Simulation summary

| formula | space group | system | functional | remark | result | measured |
|---|---|---|---|---|---|---|
| FeGa2 | Fm-3m | - | DFT-PBEsol | not the ground state; doubtful | volumetric mass density 7.350 g/cm^3; nearest-neighbor distance averaged over all atoms 2.429 Å; lattice parameter a 5.609 Å; average distance from the Ga site to its 3 nearest neighbors 2.429 Å | - |
| LaNi2P2 | I4/mmm | +1% biaxial strain in the (001) plane | DFT (r2SCAN) | - | cell volume per atom 15.5 A^3/atom | unstrained LaNi2P2 (I4/mmm): volume 15.47 Å³/atom (diffraction) |
| rock-salt TaC | Fm-3m | +4.5% uniaxial strain along [110], other dimensions held | PET-OMAD-S (machine-learned potential) | - | ΔE vs. the undeformed cell 31.98 meV/atom; tension-positive uniaxial stress 20.34 GPa | - |
| calcium scandium antimonide CaScSb | I4/mmm | - | PET-OMAD-S (machine-learned potential) | without LO-TO splitting | top zone-centre optical mode 224 cm^-1 | - |
| Mg-Au-Cu compound Mg4AuCu3 | P4/mmm | - | PET-MAD-S 1.6 (machine-learned potential) | - | softest optical mode frequency at q = 0 (negative if unstable) 24.76 cm^-1 | - |
| tungstia | Pbcm | - | DFT-PBEsol | - | cell volume per atom 13.9 A^3/atom | WO3 (P21/c): volume 13.24 Å³/atom (diffraction) |
| SnGeBi2Te5 | R3m | +0.8% uniaxial deformation along [1-100] | r2SCAN+rVV10 | without LO-TO splitting | top zone-centre optical mode 174 cm^-1 | - |
| silver titanium telluride Ag4TiTe4 | I-42m | - | B3LYP+SOC | - | calculated E_gap 1.85 eV | - |